{"compound": "Al4Si3TiZr2", "space_group": "Amm2", "method": "DFT (PBE)", "formation energy [eV/atom]": -0.54}
{"compound": "BrCdCuO2", "space_group": "Cmcm", "method": "r²SCAN+rVV10", "formation energy [eV/atom]": -0.86}
{"compound": "Nd2Cd4Sb2As3", "space_group": "R-3m", "method": "r2SCAN meta-GGA", "remark": "4f moments left out", "magnetic moment [μB/atom]": 0.00}
{"compound": "ORbTe2Ti2", "space_group": "P4/mmm", "method": "r²SCAN+rVV10", "density [g/cm³]": 5.21, "energy above competing phases [meV/atom]": -48, "cohesive energy [eV/atom]": 4.79, "states at Fermi level [per eV per atom]": 0.30}
{"compound": "BaBeSiO4", "space_group": "F-43m", "method": "r2SCAN meta-GGA", "volume [Å³/atom]": 14.4}
{"compound": "gupeiite (Fe3Si)", "method": "r2SCAN meta-GGA", "lead of parallel spins over the best other order [meV per magnetic atom]": 79.8}
{"compound": "BH4LiO4", "space_group": "P2", "method": "r²SCAN+rVV10", "barrier to sliding [meV/Å²]": 20.10, "barrier to sliding, at the harder gap if there are two [meV/Å²]": 20.10}
{"compound": "Al2S4Zn", "space_group": "R3m", "method": "r2SCAN meta-GGA", "density [g/cm³]": 2.98, "energy above competing phases [meV/atom]": 121, "cohesive energy [eV/atom]": 4.01, "observed": "Al2S4Zn (β', P63mc): density = 2.63 g/cm³ (298 K)"}
{"compound": "Na4S4Si", "space_group": "P-43m", "method": "DFT (PBE)", "shear modulus [GPa]": 12, "Young's modulus [GPa]": 31}
{"compound": "CsCl-type MnNi", "method": "r2SCAN meta-GGA", "magnetic moment [μB/atom]": 2.40}
{"compound": "body-centered cubic V", "system": "spin-paired calculation", "method": "r2SCAN meta-GGA", "volume [Å³/atom]": 13.3, "observed": "V (Im-3m): volume = 13.78 Å³/atom (diffraction)"}
{"compound": "AsIrSb", "space_group": "P21/c", "method": "r2SCAN meta-GGA", "formation energy [eV/atom]": -0.52}